Ti3MoC2N2 in P4mm; SCAN; average DOS within approximately ±0.2 eV of the Fermi level 0.415 states/eV per atom
SrCaAgAs in F-43m; HLE17 (remark: doubtful: the gap is so narrow that the bands may be inverted); harmonic average of the effective mass of holes over crystal directions 0.140 mₑ
ScPdZnSn in F-43m; HSE06; average DOS within approximately ±0.2 eV of the Fermi level 0.387 states/eV per atom; mean carrier speed at the Fermi energy 7.210 10⁵ m/s; GH 20.02 GPa; Young's modulus (Voigt–Reuss–Hill average) 56.33 GPa; C11 107.2 GPa; C12 98.28 GPa
ScNi2Si2 in I4/mmm; optPBE-vdW; heat of formation -0.74 eV/atom
BiSb in R3m; r2SCAN (remark: without LO-TO splitting); highest phonon wavenumber at q = 0 (without LO–TO splitting) 135 cm-1
AsCl2Br in P1, at 6 GPa; LDA (remark: without LO-TO splitting); highest phonon wavenumber at q = 0 (without LO–TO splitting) 330 cm-1
CaPb2F6 in Immm; r2SCAN (remark: without LO-TO splitting); highest phonon wavenumber at q = 0 (without LO–TO splitting) 340 cm-1
Nb2Mo2VCr3C4 in I4mm; r2SCAN; cell volume per atom 11.4 Å³ per atom
NaCoF6 in R-3, on the lattice of NaIrF6; r2SCAN; mean nearest-neighbour distance 1.824 Å; avg. NN distance at the Co site (6 neighbors) 1.750 Å
MgZnGa in I4mm; WC; average DOS within approximately ±0.2 eV of the Fermi level 0.333 states/eV per atom; mean carrier speed at the Fermi energy 12.36 10⁵ m/s
B2 ZrCo in Pm-3m; PBEsol (remark: not the ground state); cell volume per atom 15.5 Å³ per atom; vs experiment: volume 16.29 Å³/atom (diffraction)
AgLi2PS4 in I-42m, +6.75% shear strain between [100] and [001]; HSE06 (remark: without LO-TO splitting); highest phonon wavenumber at q = 0 (without LO–TO splitting) 548 cm-1